Calculations on tetragonal LiCu5Ta2Te8 (P-4m2) with r²SCANh yield a calculated band gap Eg of 1.35 eV.
Calculations on Mg2HgCdS4 (I-42m) with HSE06 yield a calculated band gap Eg of 2.59 eV.
With HSE06, we obtain for monoclinic CsAlSi7P2 (P21/m) a calculated band gap Eg of 0.83 eV.
With r²SCAN, we obtain for tetragonal LiInSi2N4 (I-42m) a calculated band gap Eg of 2.87 eV.
With HSE06, we obtain for Cs3AsTe3 (P21/c) a calculated band gap Eg of 1.69 eV.
With r²SCANh, we obtain for hexagonal CsMgH3 (P63/mmc) a calculated band gap Eg of 4.31 eV.
Calculations on tetragonal Nb2AlSiAs2 (P-4m2) with PBEsol yield a calculated band gap Eg of 0.00 eV.
Calculations on monoclinic Rb2HgZn2GeTe6 (C2/c) with HSE06 yield a calculated band gap Eg of 1.27 eV.
Calculations on quaternary Heusler VMnCoAl with HSE06 yield a calculated band gap Eg of 1.17 eV.
With rev-vdW-DF2, we obtain for Pb2BiAsF4 (P3m1) a calculated band gap Eg of 0.81 eV.
With r²SCAN, we obtain for rhombohedral Sn5Sb6 (R-3m) a calculated band gap Eg of 0.00 eV.
Calculations on monoclinic Be2B2O5 (Cm) with DD-r²SCANH yield a calculated band gap Eg of 11.12 eV.
Calculations on rhombohedral BaCdSnP2 (R-3m) with r²SCANh yield a calculated band gap Eg of 0.61 eV.
With r²SCAN+rVV10, we obtain for monoclinic TlCuHfTe3 (P21/m) a calculated band gap Eg of 0.35 eV.
With r²SCAN, we obtain for ZnSn2TeO8 (C2/m) a calculated band gap Eg of 1.68 eV.
With HSE06, we obtain for phenacite (Be2SiO4) a calculated band gap Eg of 7.88 eV. In the lab, Be2SiO4 (R-3) shows a band gap of 8.5 eV (single crystal, 300 K, estimate from VUV reflection and luminescence excitation spectra).
With r²SCAN, we obtain for FeBe2 (P-62m) (no spin) a calculated band gap Eg of 0.00 eV. Measurements on FeBe2 (P63/mmc) find a band gap of 0 eV (a metal, no gap).
With HSE06, we obtain for AuGa5Te8 (P-42m) a calculated band gap Eg of 0.92 eV.
Calculations on cubic Ba2HfTiO6 (Fm-3m) with HSE06 yield a calculated band gap Eg of 4.03 eV. Experiment gives BaHf0.5Ti0.5O3 (alloy, amorphous) an optical gap of 4.6 eV (film, direct allowed transition fit, spectroscopic ellipsometry).
With r²SCANh, we obtain for Ge3Si (P3m1) a calculated band gap Eg of 0.76 eV.
With evGW0, we obtain for cubic Ca3PbSe4 (Pm-3m) a calculated band gap Eg of 1.97 eV.
With r²SCAN, we obtain for monoclinic TbB3O6 (C2/c) (remark: 4f levels left out) a calculated band gap Eg of 6.37 eV.
With HSE06, we obtain for cubic BaPt (Fm-3m) a calculated band gap Eg of 0.49 eV.
Calculations on Ag2ZnI4 (Fd-3m) with DD-r²SCANH with spin-orbit coupling yield a calculated band gap Eg of 2.54 eV.
With HSE06, we obtain for triclinic Na2Pt3Sb2O12 (P-1) a calculated band gap Eg of 2.12 eV.
Calculations on trigonal Nb3F8 (P-3m1) with r²SCAN+rVV10 yield a calculated band gap Eg of 0.47 eV.
Calculations on monoclinic ZnAl2SiN4 (P21) with r²SCAN yield a calculated band gap Eg of 4.06 eV.
With r²SCAN, we obtain for monoclinic YSbO4 (P2/c) a calculated band gap Eg of 3.33 eV.
With DD-RSH-CAM with spin-orbit coupling, we obtain for orthorhombic AcAlN2 (P212121) a calculated band gap Eg of 3.21 eV.
Calculations on CsK2Ag3P2 (R-3m) with HSE06 yield a calculated band gap Eg of 1.61 eV.
Calculations on orthorhombic CaLa(O2)2F (Pnma) with r²SCAN yield a calculated band gap Eg of 3.48 eV.
Calculations on Ba2SiAs4 (I-42d) with HSE06 yield a calculated band gap Eg of 1.23 eV.